According to DFT (PBEsol), NbPd (No. 123) has a volume of 16 Å³ per atom.
At the MACE-MPA-0+D3(BJ) (machine-learned potential) level, GaAlNP (No. 156) (under uniaxial strain of +4.5% in the [0001] direction) shows a volume of 16 Å³ per atom.
Measurements on PtTe2 (P-3m1) find a volume of 24.43 Å³/atom (diffraction). According to DFT-LDA, PtTe2 (P-3m1) has a volume of 24 Å³ per atom.
At the PET-OMat-S (machine-learned potential) level, Na2LaBiS4 (No. 10) (under uniaxial strain of +0.5% in the [100] direction) shows a volume of 25 Å³ per atom.
At the PET-OMat-S (machine-learned potential) level, SrNi2Si2 (No. 139) shows a volume of 17 Å³ per atom.
According to r2SCAN meta-GGA, monoclinic Cu2SiS3 (under uniaxial strain of +2.4% in the [001] direction) has a volume of 18 Å³ per atom.
According to optPBE-vdW, IrSF (P3m1) has a volume of 16 Å³ per atom.
According to HSE06 hybrid DFT, Ti4AuZnC2 (No. 187) has a volume of 14 Å³ per atom.
According to DFT (PBEsol), Al3P2As (No. 119) (-0.5% isotropic strain within the (110) plane) has a volume of 21 Å³ per atom.
According to r2SCAN meta-GGA, Rh3Ag2Sb (No. 164) (-2.4% isotropic strain within the (0001) plane) has a volume of 15 Å³ per atom.
According to DFT-LDA, In3AlS6 (No. 8) has a volume of 21 Å³ per atom.
At the DFT (PBEsol) level, Cd3ZnSe3Te (No. 8) (at 1.5 GPa) shows a volume of 27 Å³ per atom.
At the PET-OMAD-S (machine-learned potential) level, MgZn2SeTe2 (No. 119) shows a volume of 28 Å³ per atom.
At the PBEsol+D3(BJ) level, SrAgI2Br (No. 5) shows a volume of 33 Å³ per atom.
According to SevenNet-0 (machine-learned potential), NaSrHgBi (No. 216) has a volume of 31 Å³ per atom.
According to r2SCAN meta-GGA, Y2HfTi3Ir4 (No. 21) (under uniaxial strain of +0.8% in the [100] direction) has a volume of 20 Å³ per atom.